## ZnCdSSe (P3m1, No. 156), -2.4% strain along [0001], no Poisson relaxation
Stillinger-Weber (force field) results
remark: without LO-TO splitting
highest zone-center phonon: 433 cm-1

## titanium(IV) oxide-II (Pbcn, No. 60)
DFT (LDA) results
volume: 9.9 Å³/atom
lab value: TiO2 (P42/mnm): volume 10.38 Å³/atom (diffraction)

## Cd8Se3Te5 (Pm), Pm order with 54% unlike pairs
hybrid DFT (HSE06) results
remark: doubtful: it includes the strain energy of another functional's geometry
energy relative to the Pm order with 46% unlike pairs: -2.080 meV/atom

## PdSc₂O₃S (P6̄m2, No. 187)
DFT (PBEsol) results
volume: 14.3 Å³/atom

## AlScLu₂O₆ (R3̄, No. 148)
SevenNet-l3i5 (machine-learned potential) results
elastic constant C44: 59.30 GPa
Poisson's ratio (Hill average): 0.262
longitudinal speed of sound in a polycrystal: 5.733 km/s
transverse speed of sound in a polycrystal: 3.254 km/s
elastic Debye temperature: 477.1 K

## ThP₂C (R3̄m, No. 166), using the ThB₂C cell parameters
MACE-MPA-0 (machine-learned potential) results
remark: without LO-TO splitting
highest zone-center phonon: 1718 cm-1

## ordered Hf₀.₇₅Zr₀.₂₅O₂ (P4̄m2, No. 115), (100) plane strained biaxially by +0.8%
DFT (PBEsol) results
energy relative to the unstrained cell: 1.323 meV/atom
mean in-plane stress, positive in tension: 2.476 GPa

## Ti₂SnPbO₆ (P4/mmm, No. 123)
DFT (LDA) results
calculated band gap: 1.16 eV